Simulation summary

ordered Sc0.75Al0.25N (space group Pm), -3% equibiaxial strain in (010) by revPBE -> calculated band gap Eg 0.90 eV
ordered Ta0.5Nb0.5As0.5P0.5 (space group Pmm2), uniaxial strain ε = +0.8% along [010] by DFT (PBEsol) -> calculated band gap Eg 0.00 eV
ZnK4AsP (space group R3m), uniaxial strain ε = +1.5% along [11-20] by DFT (PBEsol) -> strain energy per atom 0.610 meV atom⁻¹, σ_uniaxial (tensile > 0) 0.399 GPa
Hf3ZrO8 (space group P-4m2) by DFT-LDA (remark: doubtful) -> orientationally averaged effective hole mass (harmonic average) 1.148 m_0
ordered SrTi0.5Hf0.5O3 (space group P4/mmm) by DFT (PBEsol) -> ρ_calc 6.417 g cm⁻³, average nearest-neighbor distance 2.129 angstrom, a 4.020 angstrom, cell parameter along the c axis 7.968 angstrom, average Hf-site bond length (6 nearest neighbors) 2.032 angstrom
MnPSe3 (space group C2/m), on the lattice of MnPTe3 by PBE+D2 -> maximum site-projected spin moment 2.848 μ_B [experiment: unstrained MnPSe3 (R-3): ordered moment 3.6 μB (for Mn, 1.5 K, neutron powder diffraction)]
1T-HfSe2 (space group P-3m1), +1.6% uniaxial strain along [11-20] by DFT-LDA (remark: without LO-TO splitting) -> highest phonon wavenumber at q = 0 (without LO–TO splitting) 217 cm-1
MgCd2SeTe2 (space group P3m1), -2.4% uniaxial strain along [1-100] by DFT (PBEsol) -> a 4.406 angstrom, cell parameter along the c axis 10.98 angstrom, ρ_calc 5.154 g cm⁻³, average nearest-neighbor distance 2.705 angstrom, longest Se bond length in the first coordination shell 2.653 angstrom, mean ε_trans 0.861 %
ordered CdSe0.5Te0.5 (space group R3m), +2% equibiaxial strain in (0001) by PET-OMAD-S (machine-learned potential) -> lowest q = 0 optical phonon frequency ν_opt (minus sign if imaginary) 29.53 cm-1
ZnSnPCl, atomically thin sheet by DFT (PBE) -> formation energy from the elements -0.16 eV atom⁻¹
CrMoC2 (space group P6_3/mmc) by LAK -> calculated band gap Eg 0.00 eV
CuIn2 (space group Fm-3m), pressure: 20 GPa, input structure: I4/mmm by MACE-MPA-0 (machine-learned potential) -> mean atomic volume 18.0 Å3/atom
Tl3SbTe3 (space group R3m) by DFT-LDA -> me* 0.19 m_0
CoFe2Mn (space group Pmmm), uniaxial strain ε = -2.25% along [100] by SCAN -> average DOS within approximately ±0.2 eV of the Fermi level 0.956 states/eV per atom, avg. Fermi velocity vF 2.878 10⁵ m/s, spin polarisation of the electronic states near the Fermi level 21.58 %, maximum site-projected spin moment 2.737 μ_B
rock-salt TiC by DFT (PBE) (remark: without LO-TO splitting) -> highest phonon wavenumber at q = 0 (without LO–TO splitting) 512 cm-1
PbSiGe6 (space group Amm2) by GFN1-xTB (tight binding) (remark: doubtful: the k-mesh, or the interpolation on it, may be too coarse) -> average DOS within approximately ±0.2 eV of the Fermi level 0.061 states/eV per atom
Pb7S4Se3 (space group R-3m), R-3m ordering, 14% unlike pairs by DFT (PBEsol) -> ρ_calc 8.049 g cm⁻³, average nearest-neighbor distance 2.984 angstrom, a 4.230 angstrom, cell parameter along the c axis 72.52 angstrom
Ge2Sc2Te5 (space group P-3m1), P-3m1 ordering, 14% unlike pairs by PET-OMat-S (machine-learned potential) (remark: doubtful: it includes the strain energy of another functional's geometry) -> energy difference ΔE with respect to the P-3m1 arrangement having 29% dissimilar-atom pairs -27.34 meV atom⁻¹
TaC (space group P6_3mc) by DFT (PBEsol) -> average DOS within approximately ±0.4 eV of the Fermi level 0.420 states/eV per atom
Ru2LaLiO6 (space group P4/mmm) by DFT (PBE) -> mean atomic volume 12.1 Å3/atom
KLiTa2O6 (space group R3), at 6 GPa by revPBE -> mean atomic volume 12.2 Å3/atom
skutterudite CoSb3 by PET-OMat-S (machine-learned potential) (remark: without LO-TO splitting) -> highest phonon wavenumber at q = 0 (without LO–TO splitting) 255 cm-1 [experiment: highest zone-centre phonon 275 cm⁻¹ (skutterudite, highest infrared-active F_u mode, far-infrared spectroscopy)]
low-temperature Li3AsO4, uniaxial strain ∥ [001]: +2.4%, transverse dimensions constant by SCAN -> calculated band gap Eg 4.66 eV
L11 PdPt, -1% equibiaxial strain in (0001) by MS2 -> mean atomic volume 14.6 Å3/atom
cubic TiBaO3, -3% equibiaxial strain in (110) by DFT (PBEsol) -> strain energy per atom 29.77 meV atom⁻¹, ⟨σ∥⟩ (tension positive) -13.14 GPa
ilmenite-type SnZnO3 by DFT (PBE) -> ρ_calc 6.458 g cm⁻³, average nearest-neighbor distance 2.058 angstrom, a 5.378 angstrom, cell parameter along the c axis 14.29 angstrom, average Sn-site bond length (6 nearest neighbors) 2.109 angstrom [experiment: a = 5.284, c = 14.091 Å (powder, X-ray diffraction)]
Sc2TiSiO7 (space group Cm) by rigid-ion Morse (force field) -> mean atomic volume 12.5 Å3/atom
C15 Fe2Lu, ferromagnetic (001) planes stacked antiferromagnetically by DFT (PBE) -> calculated band gap Eg 0.00 eV
ordered PbZr0.5Ti0.5O3 (space group I4mm) by HSE06 hybrid DFT -> calculated smallest valence-to-conduction band gap at the same k-point 3.806 eV
rutile VO2 (space group P42/mnm), +2.4% biaxial strain in the (001) plane by WC -> total magnetic moment per atom 0.33 μ_B/atom
B3PSb2 (space group P3m1), +2% biaxial strain in the (0001) plane, other dimensions held by DFT (PBEsol) -> average nearest-neighbor distance 2.127 angstrom, minimum distance from B to its nearest neighbors 1.943 angstrom, longest B bond length in the first coordination shell 2.292 angstrom
CaTlInN2 (space group Cm) by HSE06@PBE (remark: doubtful: the step to a band edge, which was taken from another method's bands, may not hold here) -> calculated smallest valence-to-conduction band gap at the same k-point 1.118 eV